DFT results

Calculations on In2Ga3As3Sb2 [Cm] with DFT (PBEsol) yield a volume of 27.1 Å³/atom.

With DFT (PBEsol), we obtain for Cu2FeSiSe4 [Fmm2] (remark: not the ground state) a volume of 20.4 Å³/atom.

With DFT (PBEsol), we obtain for orthorhombic Y<sub>2</sub>BiO<sub>2</sub> [Fmmm] (remark: doubtful: it relaxed to a cell whose proportions differ from the given one's by over 8%) a volume of 19.6 Å³/atom.

With rev-vdW-DF2, we obtain for BaSrTl4O4 [P2/m] (remark: doubtful: it relaxed to a cell whose proportions differ from the given one's by over 8%) a volume of 21.8 Å³/atom.

With BEEF-vdW, we obtain for tetragonal CoGa<sub>2</sub> [P4/mmm] a volume of 15.3 Å³/atom.

Calculations on monoclinic AgAuIn<sub>2</sub>O<sub>4</sub> [P2/m] with DFT (PBEsol) yield a volume of 14.6 Å³/atom.

With PET-OMat-S (machine-learned potential), we obtain for orthorhombic HfTiGe [Fmmm] a volume of 17.7 Å³/atom.

With SevenNet-l3i5 (machine-learned potential), we obtain for monoclinic NiAg<sub>2</sub>Cu<sub>5</sub> [Cm] a volume of 13.4 Å³/atom.

Calculations on monoclinic AsSe<sub>2</sub> [C2/m] with rev-vdW-DF2 yield a volume of 24.5 Å³/atom.

With SevenNet-l3i5 (machine-learned potential), we obtain for tetragonal CsCd<sub>4</sub>PAs<sub>2</sub> [P4/mmm] a volume of 27.9 Å³/atom.

With OFR2, we obtain for monoclinic Cd<sub>4</sub>Te<sub>2</sub>SSe [Cm] a volume of 30.2 Å³/atom.

With DFT (r2SCAN), we obtain for rhombohedral CaIrO<sub>3</sub> [R-3] a volume of 12.6 Å³/atom. As measured, CaIrO3 (Cmcm) has a volume of 11.31 Å³/atom (205 K, diffraction).